Computed values

[MACE-MPA-0 (machine-learned potential)] tetragonal TlK4CuO2S (P4/mmm): energy of formation = -0.98 eV/atom
[r2SCAN+rVV10] monoclinic Ti2Bi5Se12 (C2/m): volume = 27.0 Å³/atom
[LDA] L10 NiFe, +1% biaxial strain in the (110) plane: net moment = 1.61 μB/atom; vs experiment: unstrained Fe0.5Ni0.5 (alloy, Fm-3m): saturation moment per atom = 1.69 μB (experimental value quoted from Swartzendruber et al.)
[r2SCAN-L] monoclinic InAl4Sb4As (Cm): mean electron mass = 0.26 m_e
[HSE06] orthorhombic ZrMo5 (Cmmm) (remark: doubtful: it includes the strain energy of another functional's geometry): energy of formation = 0.00 eV/atom
[PBEsol] orthorhombic Y4Ag3AuTe2 (Imm2): volume = 25.6 Å³/atom
[HISS] Co4CuAgAl4 (Pm) (remark: doubtful: the cell isn't fully relaxed): computed band gap = 0.00 eV
[r2SCAN] tetragonal NaCuInGaTe4 (I-4), on the lattice of AgCuInGaTe4: lowest optical phonon at the zone centre (negative if imaginary) = 27.24 cm⁻¹
[revTPSS] TaCoNi (Imma): density of states within about 0.4 eV of the Fermi level = 1.184 states/eV per atom
[r2SCAN] tetragonal HfRhPdZn (I-4m2): density of states within about 0.2 eV of the Fermi level = 0.297 states/eV per atom, mean Fermi velocity = 6.826 10⁵ m/s, Drude plasma energy (mean over directions) = 5.020 eV, Drude plasma energy (in the basal plane) = 2.880 eV, Drude plasma energy (along c) = 7.682 eV, resistivity times mean free path, ρλ (mean over directions) = 14.17 10⁻¹⁶ Ω m²
[vdW-DF3-opt2] hexagonal SbCu (P6_3/mmc) (remark: doubtful: it includes the strain energy of another functional's geometry): energy of formation = 0.04 eV/atom
[r2SCAN+D3(BJ)-ATM] orthorhombic CsAuCdSe2 (Cmme): mean electronic relative permittivity = 5.116, long-wavelength refractive index (mean over directions) = 2.262
[PBEsol] rhombohedral Zr2FeZn3 (R-3m): volume = 15.4 Å³/atom
[MACE-MPA-0 (machine-learned potential)] HfTi2VN4 (P3m1): elastic constant C44 = 117.0 GPa, Poisson's ratio (Hill average) = 0.255, longitudinal speed of sound in a polycrystal = 7.532 km/s, transverse speed of sound in a polycrystal = 4.317 km/s, elastic Debye temperature = 666.5 K
[HSE06] In2GaAs2P (Cm): computed smallest direct gap = 0.888 eV, hole mass (harmonic mean over directions) = 0.125 m_e
[r2SCAN] monoclinic CSi2 (C2/m): density = 2.839 g/cm³, mean distance to the nearest neighbour = 1.820 Å, lattice constant a = 11.22 Å, lattice constant b = 3.248 Å, lattice constant c = 4.851 Å, β of the conventional cell = 115.6 °
[r2SCAN] tetragonal MnAg8 (I4/mmm) (remark: not the ground state): volume = 17.2 Å³/atom
[r2SCAN] cubic Ta2MoIr (Fm-3m): computed band gap = 0.00 eV
[rSCAN] cubic ordered Ge0.875Si0.125 (P-43m): energy of formation = 0.00 eV/atom
[r2SCAN] rhombohedral potassium niobium oxide (R3m): lowest optical phonon at the zone centre (negative if imaginary) = 187.0 cm⁻¹, mean lattice thermal conductivity at 300 K = 9.796 W/(m K), lattice thermal conductivity across the c axis at 300 K = 10.24 W/(m K), lattice thermal conductivity along the c axis at 300 K = 8.901 W/(m K), mean lattice thermal conductivity at 300 K with a single isotope of each element = 9.866 W/(m K); vs experiment: KNbO3 (orthorhombic, Amm2): thermal conductivity = 4 W/(m K)
[SCAN+rVV10] reidite (ZrSiO4) (I41/a), at 5 GPa: computed band gap = 4.83 eV; vs experiment: ZrSiO4 (I41/amd) at ambient pressure: band gap = 7.1 eV (estimate from synchrotron-excited luminescence spectra)
[PET-OMat-S+D3(BJ) (machine-learned potential)] GaSCl (R3m): volume = 23.5 Å³/atom
[r2SCAN+rVV10] 4H-SnS2 (P63mc): volume = 23.0 Å³/atom
[r2SCAN+SOC] tetragonal Ca2Y6Ga3Si (I4mm): density of states within about 0.4 eV of the Fermi level = 0.777 states/eV per atom